Crystal; Symmetry; Case; Functional; Atomic volume [A^3/atom]; lab value
orthorhombic Bi2Sn2Pd3Co; Cmc2_1; -; GGA-PBE; 20.1; -
InSbSe3; R3m; -0.75% biaxial strain in the (0001) plane; rVV10; 27.2; -
orthorhombic GaB5As6; Pmm2; ε_[001] = -3%, uniaxial; GFN1-xTB (tight binding); 14.4; -
monoclinic Ga2MgS2Se2; C2; -; GGA-PBEsol; 23.3; -
TiCoAl2; P4/mmm; -; GGA-PBEsol; 13.6; -
orthorhombic Fe3CrTa2; Cmcm; -; GGA-PBE; 13.0; -
hexagonal La2O3; P-3m1; ε_[11-20] = +1%, uniaxial; MACE-MPA-0 (machine-learned potential); 16.5; unstrained La2O3 (Ia-3): volume = 18.62 Å³/atom (diffraction)
monoclinic ReMoW2Se8; Pm; -; rev-vdW-DF2; 21.5; -
orthorhombic MoW2Si6; C222; +1.2% (100) biaxial strain; PET-OMAD-S (machine-learned potential); 13.5; -
trigonal Al2GaP3; P3m1; -; PET-OMAD-S (machine-learned potential); 20.3; -
tetragonal GaNaSe2; I4/mcm; -; PET-OMat-S (machine-learned potential); 24.0; -
cubic double perovskite WZnSr2O6; -; under 4 GPa pressure; PET-OMat-S (machine-learned potential); 12.8; WZnSr2O6 (Fm-3m) at ambient pressure: volume = 12.59 Å³/atom (diffraction)
rhombohedral Ge2Si3; R-3m; +3% (11-20) biaxial strain; Tersoff (force field); 21.9; -
orthorhombic Ni6Co3Fe2Mn; Pmm2; -; MACE-MPA-0 (machine-learned potential); 11.3; -
trigonal Ga4TeSe2S; P3m1; -; PBE+D3; 26.0; -
HgTe; I-4m2; -; GGA-PBEsol; 26.7; HgTe (F-43m): volume = 33.70 Å³/atom (diffraction)
Sr2ZrRuO6; C2/m; +0.75% uniaxial strain along [100]; MACE-MPA-0 (machine-learned potential); 13.5; -
GdMn4Cu3O12; Im-3; -; PBE+U; 10.2; -
WMoSe4; P-6m2; at 4.5 GPa; optB88-vdW; 19.5; -
orthorhombic Ti2ZrSr3O9; Cmmm; -0.75% (001) biaxial strain; DFT-LDA; 12.2; -
tetragonal VTaO5; I4mm; under 6 GPa pressure; r²SCAN; 16.4; VTaO5 (Pnma) at ambient pressure: volume = 16.19 Å³/atom (diffraction)
cubic ZrSi; Fm-3m; -; SCAN; 19.6; ZrSi (Cmcm): volume = 17.49 Å³/atom (diffraction)
Sr5V2Mn3O15; P1; -; PBE+U; 12.9; -
In5P4As; I-4; at 4 GPa; PET-OMAD-S+D3(BJ) (machine-learned potential); 23.9; -